| Crystal | Space group | Case | Theory | Remark | Total magnetic moment per atom [Bohr magnetons per atom] | expt. |
|---|---|---|---|---|---|---|
| V₄FeIr₅ | No. 123 | - | TPSS | - | 0.3 | - |
| Sr₂CoPO₆ | No. 225 | - | DFT (PBEsol) | - | 0.4 | - |
| Fe5Sn | P-3m1 | -3% biaxial strain in the (0001) plane | DFT (r2SCAN) | - | 2.1 | - |
| W₂MnPtNi₂ | No. 99 | - | AM05 | - | 0.0 | - |
| NpRh2Ge2 | I4/mmm | - | HISS | - | 0.8 | - |
| CoPdNi | Imm2 | +0.8% biaxial strain in the (001) plane | DFT (PBEsol) | - | 0.9 | - |
| L10 NiPt | No. 123 | shear strain of +4.5% between the [001] and [100] directions | LDA (VWN) | - | 0.4 | unstrained NiPt (disordered, Fm-3m): saturation moment per atom 0.25 μB (disordered, vibrating sample magnetometer) |
| infinite-layer LaNiO₂ | - | under 15 GPa | LAK | - | 0.2 | - |
| FeCo₃ | No. 139 | - | r2SCAN+rVV10 | - | 2.0 | - |
| CoCu₃ | No. 221 | FM configuration | BEEF-vdW | - | 0.3 | - |
| WCrNi₆ | No. 25 | ε = +2% along [010], all other strain components zero | DFT (PBEsol) | - | 0.0 | - |
| YCr₂AlO₆ | No. 146 | - | r2SCAN+rVV10 | - | 0.6 | - |
| BaSrMnSbO₆ | No. 216 | - | LAK | - | 0.4 | - |
| Ni₃Co₃Ga₂ | No. 47 | +3.6% (001) biaxial strain | DFT (r2SCAN) | - | 0.7 | - |
| Ba₂RuFeO₆ | No. 225 | under uniaxial strain of +0.75% in the [111] direction | DFT (r2SCAN) | - | 0.8 | - |
| Ni3O | P6322 | - | DFT (PBEsol) | - | 0.2 | - |
| Ca₂MnS₃ | No. 12 | under 6 GPa | DFT (r2SCAN) | - | 0.0 | - |
| hexagonal close-packed nickel | - | shear strain of +0.75% between the [0001] and [1-100] directions | DFT (PBEsol) | - | 0.7 | unstrained Ni (fcc, Fm-3m): saturation moment per atom 0.61 μB (298 K) |
| CoNi₂Sn | No. 123 | in the RhNi₂Sn lattice | DFT (PBEsol) | - | 0.3 | - |
| BaCrSe3 | Pm-3m | - | hybrid DFT (HSE06) | not the ground state | 0.6 | - |
| Rb₂MoF₆ | No. 164 | in the Cs₂MoF₆ lattice | DFT (LDA) | - | 0.2 | - |
| EuZnSbF | P4/nmm | - | DFT (PBEsol) | - | 1.7 | - |
| Ti₃MoRu₃Co | No. 99 | - | DFT (PBEsol) | - | 0.2 | - |
| Pt₅Ni₃ | No. 123 | ferromagnetic (110) sheets with alternating magnetization | vdW-DF2 | - | 0.0 | - |
| La2Rh4FeSb3 | P-4m2 | on the lattice of La2Rh4FeAs3 | hybrid DFT (HSE06) | - | 0.3 | - |
| ZnCuMo₂O₈ | No. 2 | - | hybrid DFT (HSE06) | - | 0.1 | - |
| YFe2O6 | P-31m | - | HSEsol | - | 0.6 | - |
| RhCo6Pt | P-6m2 | - | hybrid DFT (HSE06) | - | 1.7 | - |
| Sr₃Cr₂O₈ | No. 166 | - | DFT (r2SCAN) | - | 0.2 | Sr3Cr2O8 (monoclinic, orbitally ordered, C2/c): saturation moment per atom 0.1515 μB (single crystal, in a saturating field, 1.5 K, pulsed high-field magnetisation) |
| Ti₃NbRu₃Co | No. 99 | - | BLYP | doubtful: the run may have ended in a false, metastable or unconverged electronic or spin state | 0.0 | - |
| HfFePd6 | P4/mmm | - | r2SCAN+rVV10 | - | 0.6 | - |
| VNbO₄ | No. 113 | - | DFT (PBEsol) | - | 0.3 | - |